First-principles data

According to PBEsol, CoNi3Ge2 (P4mm, no. 99) has a N(E) within ~0.2 eV of EF of 0.658 states/eV per atom.
According to OFR2, VCrGaC (P63mc, no. 186) has a N(E) within ~0.4 eV of EF of 0.755 states/eV per atom.
According to TASK, Cr3AgO8 (C2/m, no. 12) has a magnetic moment per atom of 0.25 μB per atom.
According to MACE-MPA-0 (machine-learned potential), gallium(III) sulfide (Ga2S3) (Cm, no. 8) (+1.6% axial strain in the [001] direction) has a volume of 25.4 Å^3/atom. When unstrained Ga2S3 (Cc) is measured, the volume is 21.34 Å³/atom (294 K, diffraction).
At the r2SCAN level, BiTaO4 (P-4m2) shows a heat of formation of -2.16 eV/atom.
According to r2SCAN, fcc nickel has a volume of 10.5 Å^3/atom. In experiments on it, the volume is 10.94 Å³/atom (diffraction).
According to PBEsol, cobalt monoboride (CoB) (Pnma, no. 62) has a volume of 7.5 Å^3/atom. As measured, it has a volume of 7.86 Å³/atom (diffraction).
At the r2SCAN level, V2FeGa (Ama2) shows a volume of 12.4 Å^3/atom.
According to HSE06, Si13C (Imm2, no. 44) has a calculated direct band gap of 0.474 eV.
At the GAM level, Ti4N (Cmce) (remark: doubtful: it includes the strain energy of another functional's geometry) shows a heat of formation of -0.50 eV/atom.
At the PET-MAD-S 1.6 (machine-learned potential) level, LaIrAg (Imma, no. 74) shows a B0 of 108 GPa.
According to PBEsol, V5CuOs4 (P4/mmm) has a density of 13.64 g/cm³, an average nearest-neighbor distance of 2.563 angstrom, a lattice constant a of 2.997 angstrom, a lattice parameter c of 14.63 angstrom and an average Os-site bond length (13 nearest neighbors) of 2.737 angstrom.
According to PBEsol, Ti4RuAu (P4/mmm, no. 123) (+1.2% axial strain in the [001] direction) has a volume of 15.7 Å^3/atom.
According to HSE06, CoRu5Sn6 (C2/m) has a volume of 19.3 Å^3/atom.
At the r2SCAN level, AgCu8 (I4/mmm, no. 139) shows a lattice constant a of 2.648 angstrom, a lattice parameter c of 31.21 angstrom, a density of 9.349 g/cm³, an average nearest-neighbor distance of 2.517 angstrom and a minimum distance from Ag to any other atom of 2.648 angstrom.
At the r2SCAN level, MoP (P-6m2) (-1% biaxial strain in the (11-20) plane) shows a volume of 14.2 Å^3/atom. Experimentally, unstrained MoP (P-6m2) has a volume of 14.35 Å³/atom (diffraction).
At the mBEEF level, InS (Pnnm) (+4.5% shear strain between [010] and [001]) shows an electron band mass of 0.41 m_0. Experimentally, unstrained InS (orthorhombic, Pnnm) has an electron mass of 0.4 m_e.
At the WC level, Sc2ZrIn (P4/mmm, no. 123) shows a B0 of 77 GPa.
At the PBEsol+DMFT level, Co2Ag3Cu3 (Amm2, no. 38) shows a largest local d moment surviving at long times in the paramagnet of 1.288 μB, a maximum equal-time d-shell moment of 1.706 μB and a quasiparticle mass enhancement of 3.626.
According to EAM (force field), Ti2CuAl (P21/m) (remark: doubtful: it relaxed to a cell whose proportions differ from the given one's by over 8%) has a G_VRH of 25.79 GPa, a Hill Young's modulus EH of 69.29 GPa, a ν_VRH of 0.343, a longitudinal wave velocity of the polycrystalline aggregate of 4.735 km s⁻¹, a transverse wave speed cT in a polycrystalline solid of 2.312 km s⁻¹ and a Debye temperature from elastic wave velocities of 306.7 K.
At the rev-vdW-DF2 level, WVSTe3 (P3m1) (on the lattice of WMoSTe3) shows a calculated E_gap of 0.00 eV.
At the GFN1-xTB (tight binding) level, titanium dioxide (TiO2) (P6222, no. 180) (starting from the P6222 structure) shows a volume of 17.0 Å^3/atom. In experiments on TiO2 (P42/mnm), the volume is 10.40 Å³/atom (diffraction).
According to r2SCAN+rVV10, Ti2MoSe2Te4 (P3m1, no. 156) (in the Ta2MoSe2Te4 lattice) has an average nearest-neighbor distance of 2.697 angstrom and an average Ti-site bond length (6 nearest neighbors) of 2.748 angstrom.
According to HSE06, Hf3TiCr2Si4 (Amm2) (+2% uniaxial strain along [100], other dimensions held) has a calculated E_gap of 0.00 eV.
At the r2SCAN level, TaSi6CGe6 (Cm, no. 8) shows a density of 4.766 g/cm³, an average nearest-neighbor distance of 2.270 angstrom, a lattice constant a of 16.73 angstrom, a b-axis lattice constant of 3.767 angstrom, a lattice parameter c of 9.573 angstrom and a β angle of the conventional unit cell of 112.9 deg.
At the PET-OMAD-S+D3(BJ) (machine-learned potential) level, NaCuIn2Se2Te2 (C2) shows a wavenumber of the lowest-lying optical phonon at the Brillouin zone centre (negative if imaginary) of 10.44 1/cm.
At the PET-OMat-S (machine-learned potential) level, AuHgGa2 (Cmcm) shows a wavenumber of the lowest-lying optical phonon at the Brillouin zone centre (negative if imaginary) of 21.56 1/cm.
At the r2SCAN0 level, rhombohedral bismuth ferrite shows a calculated E_gap of 4.78 eV.
At the r2SCAN level, Ti3VC2N2 (R-3m) (on the lattice of Ti3TaC2N2) shows an average nearest-neighbor distance of 2.148 angstrom and an average V-site bond length (6 nearest neighbors) of 2.141 angstrom.
According to MVS, spinel NiIn2O4 (AFM, alternating (001) planes) has a magnetic moment per atom of 0.00 μB per atom.
According to PBEsol, Ba2Ru3O8 (C2/m, no. 12) has a heat of formation of -1.61 eV/atom.
According to PBEsol, ScNiGa5 (P4/mmm, no. 123) has a B0 of 97 GPa.